Calculations on BaRh2P2 in #139 with GGA-PBEsol yield a length of lattice vector a of 3.904 angstrom, a c of 12.57 angstrom, a ρ_calc of 7.023 g/cm³ and an average nearest-neighbour interatomic distance of 2.535 angstrom. As measured, BaRh2P2 (I4/mmm) has a = 3.939, c = 12.576 Å (ThCr2Si2-type tetragonal, ceramic, 300 K, powder XRD).
Calculations on AlAs (uniaxially strained by -2.4% along [110]) with GGA-PBEsol yield an electron effective mass of 0.31 m0. Experimentally, unstrained AlAs (F-43m) has an electron mass of 0.35 m_e (density-of-states, approximate).
Calculations on 3R-CaSi2 in #166 with r²SCAN yield a heat of formation of -0.4 eV per atom. When CaSi2 (C12, R-3m) is measured, the formation enthalpy is -151 kJ/mol (298 K).
Calculations on Cu3VSe4 in #215 with GGA-PBEsol (remark: without LO-TO splitting) yield a highest-frequency Γ mode without LO–TO splitting of 346 cm-1. In the lab, Cu3VSe4 (P-43m) shows a highest zone-centre phonon of 345.8 cm⁻¹ (nanostructure, Raman at 633 nm).
Calculations on GaAl2BN4 in #121 (+0.8% (100) biaxial strain) with revTPSS yield a cell volume per atom of 10 Å3/atom.
With revPBE+D3(BJ), we obtain for rutile SnO2 in #136 (-1.5% (001) biaxial strain) a calculated E_gap of 0.4 eV. Measurements on unstrained SnO2 (rutile, P42/mnm) find a band gap of 3.5 eV.
With GGA-PBEsol, we obtain for CoCuAl3 in #156 a N(E) within ~0.2 eV of E_F of 0.276 states/eV per atom, a VRH shear modulus G of 89.33 GPa, a Hill-averaged Young's modulus of 219.1 GPa, an elastic stiffness c11 of 246.6 GPa, an elastic stiffness c12 of 81.84 GPa and an elastic stiffness c13 of 62.56 GPa.
Calculations on ScGaN2 in #156 (10 GPa) with GGA-PBEsol (remark: without LO-TO splitting) yield a highest-frequency Γ mode without LO–TO splitting of 658 cm-1.
Calculations on Cd2STe in #115 ((001) plane strained biaxially by +1.5%, remaining dimensions unchanged) with GGA-PBEsol yield a strain-induced change in total energy of 4.065 meV atom⁻¹ and an average in-plane stress (σ_xx + σ_yy)/2 (tensile > 0) of 1.510 GPa.
Calculations on Mg6Bi3As in #8 with GGA-PBEsol yield a ρ_calc of 5.434 g/cm³, an average nearest-neighbour interatomic distance of 2.814 angstrom, a length of lattice vector a of 16.29 angstrom, a lattice constant b of 4.589 angstrom, a c of 7.852 angstrom and a conventional unit-cell parameter β of 118.0 degrees.
Calculations on CaSnF6 in #225 with HSE06@PBE yield a calculated min. direct gap of 8.045 eV.
Calculations on In2AlP2Sb in #119 with GGA-PBEsol yield a softest optical mode frequency at q = 0 (negative if unstable) of 39.73 cm-1, a mean κ_lat (T = 300 K) of 9.110 W/m·K, a lattice thermal conductivity perpendicular to the c axis at 300 K of 11.34 W/m·K, a κ_L along the c axis at 300 K of 4.656 W/m·K and a Tr(κ_L)/3 at 300 K with zero isotopic mass variance of 9.133 W/m·K.